We ran WC on FePt<sub>4</sub>Co<sub>3</sub> (No. 115) and found that its density of states within about 0.4 eV of the Fermi level is 1.152 states/eV per atom, its spin polarisation near the Fermi level is -42.73 % and its largest spin moment on one atom is 2.872 μB.
When an In atom occupying a Zn lattice site in CaZn<sub>2</sub>Sb<sub>2</sub> (No. 164) (1 of 12 replaced) is calculated with DFT-PBE, the substitution energy is 0.7 eV.
We ran SevenNet-l3i5 (machine-learned potential) on a N atom occupying an O lattice site in cubic SrTiO<sub>3</sub> (No. 221) (1 of 24 replaced) and found that its substitution energy is 4.9 eV.
When CeCuSb<sub>2</sub>(100) (No. 129) (4.3 Å thin film) is calculated with DFT-PBEsol, the mean distance to the nearest neighbour is 2.759 Å, the distance between the film's outermost nuclei is 3.349 Å and the shortest distance between two atoms is 2.600 Å.
In experiments on Fe (γ, Fm-3m), the ordered moment is 0.7 μB (for Fe, neutron diffraction). When Fe (No. 225) is calculated with DFT-PBE (remark: doubtful), the density of states within about 0.2 eV of the Fermi level is 1.601 states/eV per atom, the mean Fermi velocity is 3.768 10⁵ m/s and the largest spin moment on one atom is 0.005 μB.
We ran DFT-r2SCAN on LaPt<sub>5</sub> (No. 191) and found that its formation energy is -0.8 eV/atom.
As measured, GeSe (Pnma) has an electron affinity of 4.27 eV (ionisation energy less the band gap). We ran DFT-PBE on a freestanding sheet of orthorhombic GeSe (4L) and found that its electron affinity is 3.7 eV.
We ran DFT-PBEsol on AuCu3-type ScPd<sub>3</sub>(111) (6.8 Å thin film) and found that its surface energy is 1.8 J/m2.